Computed values

## IrAl (space group #156)
DFT-r2SCAN results
atomic volume: 14.3 A^3/atom

## LiTlS (space group #156)
DFT-PBEsol results
atomic volume: 22.7 A^3/atom

## Hg4STe3 (space group #156)
WC results
atomic volume: 32.6 A^3/atom

## LaMgZn2 (space group #38)
WC results
atomic volume: 22.1 A^3/atom

## beta-Ga2Se3 (space group #9), biaxial ε∥ = +3%, (010) plane
DFT-r2SCAN results
atomic volume: 26.3 A^3/atom
observed: unstrained Ga2Se3 (Cc): volume 24.56 Å³/atom (diffraction)

## monoclinic Ga2S3
DFT-PBEsol results
atomic volume: 21.2 A^3/atom
observed: volume 21.34 Å³/atom (294 K, diffraction)

## V2CSb (space group #194)
DFT-PBEsol results
atomic volume: 13.2 A^3/atom

## In3BAsSb3 (space group #160)
DFT-PBEsol results
atomic volume: 28.7 A^3/atom

## V2Ni2GeSi (space group #99)
r2SCAN+rVV10 results
atomic volume: 12.4 A^3/atom

## SrZn2Ge2 (space group #164)
DFT-HSE06 results
atomic volume: 23.2 A^3/atom

## SnMoO4 (space group #109)
DFT-HSE06 results
remark: not the ground state
atomic volume: 11.7 A^3/atom

## Hf2Pb (space group #139)
vdW-DF3-opt1 results
atomic volume: 22.0 A^3/atom

## MgTiGa2 (space group #123), uniaxial [001] strain of +1.6%
DFT (LDA) results
atomic volume: 15.7 A^3/atom

## phi-AgIn2, biaxial ε∥ = -1%, (001) plane
DFT-r2SCAN results
atomic volume: 22.2 A^3/atom
observed: unstrained AgIn2 (I4/mcm): volume 22.17 Å³/atom (diffraction)

## CoPdGe4 (space group #166)
PET-OMat-S (machine-learned potential) results
remark: doubtful: it relaxed to a cell whose proportions differ from the given one's by over 8%
atomic volume: 16.8 A^3/atom

## ZnInAsSe (space group #160)
LAK results
atomic volume: 27.1 A^3/atom